| Crystal | Space group | Case | Theory | Result | observed |
|---|---|---|---|---|---|
| triclinic Li₄TeO₅ | P1̄, #2 | -4.5% isotropic strain within the (010) plane | DFT (PBEsol) | cell length a 4.881 Å; lattice parameter b 5.316 Å; unit cell dimension c 7.417 Å; mass per unit volume 4.490 g/cm3; average nearest-neighbor distance 1.931 Å; minimum first-shell coordination distance d_min of Li 1.945 Å | Li4TeO5 (P-1): a = 5.098, b = 5.175, c = 7.749 Å (on the paper's own axes) |
| orthorhombic BaSrZr₂O₆ | Amm2, #38 | - | DFT (PBEsol) | cell length a 8.302 Å; lattice parameter b 5.873 Å; unit cell dimension c 5.894 Å; mass per unit volume 5.817 g/cm3; average nearest-neighbor distance 2.200 Å; minimum first-shell coordination distance d_min of Zr 2.053 Å | - |